At the PBEsol level, rhombohedral AlBN2 (R3m) ((0001) in-plane biaxial strain of +2%, no out-of-plane cell relaxation) (remark: without LO-TO splitting) shows a highest optical phonon frequency at Γ of 1007 cm^-1.
At the WC level, B3 zinc oxide ((110) in-plane biaxial strain of -4.5%, no out-of-plane cell relaxation) (remark: without LO-TO splitting) shows a highest optical phonon frequency at Γ of 480 cm^-1. Experimentally, ZnO (P63mc) has a highest zone-centre phonon of 552 cm⁻¹ (the silent B1 mode, at 10 K, by inelastic neutron scattering, on a single crystal).
At the PET-MAD-S 1.6 (machine-learned potential) level, cubic SiTi (Fm-3m) ((001) in-plane biaxial strain of -1.5%, no out-of-plane cell relaxation) (remark: without LO-TO splitting) shows a highest optical phonon frequency at Γ of 450 cm^-1.
At the CHGNet 0.3.0 (machine-learned potential) level, K2WAuF6 (Fm-3m) (remark: without LO-TO splitting) shows a highest optical phonon frequency at Γ of 477 cm^-1.
According to r2SCAN, rhombohedral ordered AlP0.5Sb0.5 (R3m) (remark: without LO-TO splitting) has a highest optical phonon frequency at Γ of 418 cm^-1.
At the LDA level, cubic tin telluride (remark: without LO-TO splitting) shows a highest optical phonon frequency at Γ of 32 cm^-1. In experiments on SnTe (Fm-3m), the zone-centre TO phonon is 3.2 meV (rock salt, 4 K).
According to SevenNet-0+D3(BJ) (machine-learned potential), triclinic CdZnPt2F12 (P-1) (remark: without LO-TO splitting) has a highest optical phonon frequency at Γ of 594 cm^-1.
At the LDA level, B2 ruthenium aluminide (Pm-3m) (remark: without LO-TO splitting) shows a highest optical phonon frequency at Γ of 325 cm^-1.
According to PBEsol, cubic BaSrTiSnO6 (F-43m) (remark: without LO-TO splitting) has a highest optical phonon frequency at Γ of 779 cm^-1.
At the rVV10 level, B2 AuMn (Pm-3m) (remark: not the ground state; without LO-TO splitting) shows a highest optical phonon frequency at Γ of 162 cm^-1.
According to PBE, tetragonal Pb3C2Ge (I-4m2) (remark: without LO-TO splitting) has a highest optical phonon frequency at Γ of 447 cm^-1.
At the RPBE level, cubic NbRu2Pt (Fm-3m) (remark: without LO-TO splitting) shows a highest optical phonon frequency at Γ of 137 cm^-1.
At the AM05 level, tetragonal AlCd2 (I4/mmm) (at the lattice parameters of AlAu2) (remark: without LO-TO splitting) shows a highest optical phonon frequency at Γ of 281 cm^-1.
At the PET-OMat-S (machine-learned potential) level, Zr3Te2S (R32) (remark: without LO-TO splitting) shows a highest optical phonon frequency at Γ of 242 cm^-1.
According to PET-OMat-S (machine-learned potential), CsCl-type ruthenium monosilicide (Pm-3m) ((001) in-plane biaxial strain of +2%, no out-of-plane cell relaxation) (remark: without LO-TO splitting) has a highest optical phonon frequency at Γ of 196 cm^-1.
According to PBEsol, GdYN2 (P-6m2) (at 5 GPa) (remark: without LO-TO splitting) has a highest optical phonon frequency at Γ of 446 cm^-1.
At the PET-OMat-S (machine-learned potential) level, marcasite FeTe2 (Pnnm) (-2% uniaxial strain along [010]) (remark: without LO-TO splitting) shows a highest optical phonon frequency at Γ of 273 cm^-1.
According to PBE, TiGe (P63/mmc) (remark: without LO-TO splitting) has a highest optical phonon frequency at Γ of 316 cm^-1.
According to PBE+D3(BJ), CdI2-type magnesium bromide (P-3m1) (remark: without LO-TO splitting) has a highest optical phonon frequency at Γ of 304 cm^-1.
At the PBEsol level, pyrochlore lanthanum dititanate (Fd-3m) (biaxially strained by +2% in the (001) plane) (remark: without LO-TO splitting) shows a highest optical phonon frequency at Γ of 704 cm^-1.
At the PBE level, 3C-silicon carbide (F-43m) ([110] axis strained uniaxially by -1.5%) (remark: without LO-TO splitting) shows a highest optical phonon frequency at Γ of 791 cm^-1. In the lab, unstrained SiC (3C (zinc blende), F-43m) shows a highest zone-centre phonon of 797.5 cm⁻¹ (292 K, FTIR reflectance).
At the PET-OMat-S (machine-learned potential) level, monoclinic Ni3CoB4 (Pm) (remark: without LO-TO splitting) shows a highest optical phonon frequency at Γ of 755 cm^-1.
At the LDA level, KHF2 (I4/mcm) (-2.4% biaxial strain in the (110) plane) (remark: without LO-TO splitting) shows a highest optical phonon frequency at Γ of 1795 cm^-1. Experimentally, unstrained KHF2 (I4/mcm) has a highest zone-centre phonon of 1450 cm⁻¹ (infrared absorption between 90 and 293 K).
According to PET-OMat-S (machine-learned potential), tetragonal Ni5Ge2Al3 (P4/mmm) (remark: without LO-TO splitting) has a highest optical phonon frequency at Γ of 356 cm^-1.
At the LDA level, cubic Sn4C3Ge (P-43m) (remark: without LO-TO splitting) shows a highest optical phonon frequency at Γ of 534 cm^-1.
At the LDA level, tetragonal Sn2AlTaO6 (P4/mmm) (remark: without LO-TO splitting) shows a highest optical phonon frequency at Γ of 772 cm^-1.
At the PET-OMat-S (machine-learned potential) level, trigonal ordered Ge0.75Si0.25 (P3m1) ([0001], [11-20] shear strain component = +6.75%) (remark: without LO-TO splitting) shows a highest optical phonon frequency at Γ of 383 cm^-1.
At the PET-MAD-S 1.6 (machine-learned potential) level, SrCaF4 (P4/nmm) (remark: without LO-TO splitting) shows a highest optical phonon frequency at Γ of 408 cm^-1.
According to PET-OMat-S (machine-learned potential), LaNiAg (P-62m) (remark: without LO-TO splitting) has a highest optical phonon frequency at Γ of 189 cm^-1.
According to r2SCAN, trigonal barium disilicide ([11-20], [0001] shear strain component = +4.5%) (remark: without LO-TO splitting) has a highest optical phonon frequency at Γ of 411 cm^-1. Experiment gives BaSi2 (orthorhombic, Pnma) a highest zone-centre phonon of 486 cm⁻¹ (film, Raman microscopy).
According to MACE-MPA-0 (machine-learned potential), HfZrGe2O8 (Amm2) (remark: without LO-TO splitting) has a highest optical phonon frequency at Γ of 776 cm^-1.
At the PET-MAD-S 1.6 (machine-learned potential) level, trigonal Ge7C (P3m1) (remark: without LO-TO splitting) shows a highest optical phonon frequency at Γ of 618 cm^-1.